Within OFR2, TiMnIr6 (P-6m2) (remark: doubtful) is found to have a volume of 13.9 Å³ per atom.
Within r²SCAN+rVV10, trigonal Pb5S5SnTe (P3m1, no. 156) (ε_biax = -1.5% in the (0001) plane) is found to have a volume of 27.8 Å³ per atom.
Within r²SCAN+SOC, trigonal C2Si3Sn (P3m1, no. 156) (at p = 12 GPa) is found to have a volume of 14.1 Å³ per atom.
orthorhombic LaPtSiSn (Cmcm, no. 63) was studied in PBEsol, where its volume equals 22.0 Å³ per atom.
Within r²SCAN+rVV10, SiBi4Se7 (P-3m1) (-3% biaxial strain in the (0001) plane) is found to have a volume of 26.7 Å³ per atom.
hexagonal BiHfPd (P-62m, no. 189) was studied in PET-OMat-S (machine-learned potential), where its volume equals 21.3 Å³ per atom.
Within OFR2, RaSrCaFeO6 (F-43m) is found to have a volume of 13.6 Å³ per atom.
rock-salt TlCl (Fm-3m) (-2% biaxial strain in the (110) plane) was studied in HSE06, where its volume equals 33.9 Å³ per atom. Experiment gives unstrained TlCl (Pm-3m) a volume of 29.68 Å³/atom (diffraction).
monoclinic C16H6F4N2O2 (P21/c, no. 14) (at p = 4 GPa) was studied in rVV10, where its volume equals 8.8 Å³ per atom. Measurements on C16H6F4N2O2 (P21/c) at ambient pressure find a volume of 10.29 Å³/atom (100 K, diffraction).
rhombohedral LiLuS2 (R-3m, no. 166) (ε_biax = -4.5% in the (0001) plane) was studied in TM, where its volume equals 17.5 Å³ per atom.
Within optB88-vdW, B2 PdAl (Pm-3m) (+1.6% biaxial strain in the (001) plane) (remark: doubtful: the k-mesh, or the interpolation on it, may be too coarse) is found to have a volume of 14.8 Å³ per atom.
cubic Cu6LuN8 (Fm-3m, no. 225) was studied in r²SCAN, where its volume equals 12.6 Å³ per atom.
hexagonal Ba2Cl2PTl (P-6m2, no. 187) ([1-100] axis strained uniaxially by -1.5%) was studied in MACE-MPA-0 (machine-learned potential), where its volume equals 36.0 Å³ per atom.
tetragonal O6Pb2ScTa (P4/mmm, no. 123) (at p = 16 GPa) was studied in PET-MAD-S 1.6 (machine-learned potential), where its volume equals 12.4 Å³ per atom.
cubic AlLiNbRh (F-43m, no. 216) was studied in MS0, where its volume equals 14.2 Å³ per atom.
tetragonal CrGaPt2 (P4/mmm, no. 123) was studied in r²SCAN, where its volume equals 14.8 Å³ per atom.